When Ag6CS (P-6m2, hexagonal) is calculated with RPBE (remark: doubtful: it includes the strain energy of another functional's geometry), the enthalpy of formation is 0.71 eV atom⁻¹.

When PbGeI4 (C2/m, monoclinic) is calculated with PBE0@PBE, the computed bandgap is 2.52 eV.

We ran GGA-PBE on a sheet of BiSb5Te9 and found that its direction-averaged hole mass mh (harmonic mean) is 0.580 m_e.

When MnP-type NiSi (Pnma) (-1% biaxial strain in the (001) plane) is calculated with GFN1-xTB (tight binding) (remark: doubtful: it relaxed to a cell whose proportions differ from the given one's by over 8%), the strain energy Es is 1.323 meV/atom and the average in-plane normal stress (+ tensile, − compressive) is -1.437 GPa.

We ran r²SCAN on zirconium nitride (ZrN) (P63/mmc, hexagonal) (-3% uniaxial strain along [1-100], other dimensions held) (remark: doubtful) and found that its average vF is 4.785 10⁵ m/s.

When Nb4AsP3 (C2, monoclinic) (-2.4% uniaxial strain along [010]) is calculated with PET-OMat-S (machine-learned potential), the strain energy Es is 5.693 meV/atom and the tension-positive uniaxial stress is -4.514 GPa.

When Tl2InGaSe4 (I-42m, tetragonal) (+1.5% uniaxial strain along [001]) is calculated with HSE06@PBE, the computed min. direct gap is 1.210 eV.

When HfW (Cmmm, orthorhombic) is calculated with GGA-PBE, the cell volume per atom is 18.4 Å³/atom.

When a sheet of Sb2STe2 (+1.5% biaxial strain in its plane) is calculated with PBE+D3 (remark: without LO-TO splitting), the highest optical phonon frequency at Γ is 214 cm-1.

When InAlPSb (Pmm2) is calculated with LDA, the cell volume per atom is 26.3 Å³/atom.

When RhRu2Al3 (P-3m1, trigonal) is calculated with SevenNet-l3i5 (machine-learned potential), the cell volume per atom is 13.5 Å³/atom.

When Sc4N3F3 (C2) (-1% uniaxial strain along [100]) is calculated with GGA-PBEsol, the unit-cell edge length a is 10.03 Å, the cell length b is 5.149 Å, the c lattice constant is 5.665 Å, the theoretical density is 3.657 g/cm^3, the average nearest-neighbour interatomic distance is 2.061 Å and the distance from nitrogen to the closest atom in its first coordination shell is 2.014 Å.

We ran GGA-PBE on AlAg (R-3m, rhombohedral) and found that its theoretical density is 6.599 g/cm^3, its average nearest-neighbour interatomic distance is 2.811 Å, its unit-cell edge length a is 2.964 Å, its c lattice constant is 13.38 Å and its closest interatomic contact involving silver is 2.811 Å.

When TiLuSc2O6 (R32, rhombohedral) is calculated with GGA-PBE, the cell volume per atom is 12.4 Å³/atom.

When Mo4AlC3 (P63/mmc, hexagonal) is calculated with optB88-vdW, the electronic density of states near the Fermi level (within about 0.4 eV) is 0.664 states/eV per atom.

When In2GaSb3 (Imm2) is calculated with r²SCAN, the cell volume per atom is 33.0 Å³/atom.

We ran WC on Hf3Ti3Al6C10 (P-3m1) and found that its electronic density of states near the Fermi level (within about 0.4 eV) is 0.119 states/eV per atom.

We ran GGA-PBE on Ag2PdSn (Pm, monoclinic) (+1% biaxial strain in the (001) plane) and found that its maximum distance from Pd to its first-shell neighbors is 3.148 Å and its out-of-plane strain ε⊥ for the (001) orientation is -1.145 %.

When Pb4SeTe3 (R-3m, rhombohedral) (-1.2% biaxial strain in the (0001) plane) is calculated with GGA-PBEsol, the computed min. direct gap is 0.512 eV.

When orthorhombic lanthanum dititanate (Cmc21, orthorhombic) is calculated with GGA-PBEsol, the cell volume per atom is 12.4 Å³/atom. Experimentally, La2Ti2O7 (P21) has a volume of 12.65 Å³/atom (diffraction).

When dicesium trisulfide (Cs2S3) (Cmc21, orthorhombic) (+2% biaxial strain in the (010) plane) is calculated with r2SCAN+rVV10, the computed min. direct gap is 1.651 eV.

We ran GGA-PBE on TbMn8Ge3 (C2/c, monoclinic) and found that its unit-cell edge length a is 6.575 Å, its cell length b is 14.36 Å, its c lattice constant is 7.636 Å and its β angle of the conventional unit cell is 113.2 °.

We ran GGA-PBEsol on GaGeN2 (P63/mmc, hexagonal) and found that its theoretical density is 5.995 g/cm^3, its average nearest-neighbour interatomic distance is 1.856 Å, its unit-cell edge length a is 3.114 Å, its c lattice constant is 11.24 Å and its ⟨dNN⟩ (Ge site, 2-fold coordination) is 1.785 Å.

We ran GGA-PBEsol on Sn2Cd4Se3Te3 (Cm, monoclinic) and found that its cell volume per atom is 25.9 Å³/atom.